* dhcp palladium, +0.8% uniaxial strain along [11-20]: GFN1-xTB (tight binding) average volume per atom 15.9 Å³/atom; vs observed: unstrained Pd (Fm-3m): volume = 14.71 Å³/atom (diffraction)
* scandium indium lead iodide ScInPbI$_{6}$ (space group P312): r²SCANh theoretical min. direct gap 2.874 eV
* AgLiHgSiTe4 (space group I-4): Hartree-Fock+SOC (remark: without LO-TO splitting) top zone-centre optical mode 390 cm⁻¹
* In$_{5}$P$_{3}$AsSb (space group Cm), +2.25% biaxial strain in the (001) plane: DFT (r2SCAN) maximum first-shell In–neighbour separation r$_{max}$ 2.833 Å, strain along the (001) plane normal -1.996 %
* Ga$_{3}$AlP$_{2}$Sb$_{2}$ (space group R3m), -2.4% uniaxial strain along [11-20]: DFT (r2SCAN) average volume per atom 24.3 Å³/atom
* lanthanum yttrium oxide (space group P$\bar{3}$m1), +2% uniaxial strain along [0001]: hybrid DFT (HSE06) theoretical min. direct gap 5.537 eV
* hafnium ruthenium boride HfRu$_{2}$B$_{2}$ (space group I4/mmm), at 12 GPa: HISS+SOC theoretical band gap E$_{g}$ 0.00 eV
* AlGeTe (space group R$\bar{3}$m): rev-vdW-DF2 compression modulus 30 GPa
* lanthanum nickel aluminum germanide LaNiAl$_{4}$Ge$_{2}$ (space group R$\bar{3}$m): HSE12 near-Fermi-level density of states (DOS, window half-width ≈ 0.2 eV) 0.154 states/eV per atom
* RbICl (space group P1), on the lattice of KICl: hybrid DFT (HSE06) theoretical min. direct gap 2.959 eV
* Nb$_{6}$MoZn intermetallic (space group I4/mmm): DFT (r2SCAN) average volume per atom 17.3 Å³/atom
* barium molybdenum zinc nitride Ba$_{2}$MoZnN (space group P4/mmm): SevenNet-l3i5 (machine-learned potential) ΔE$_{f}$ -0.02 eV/atom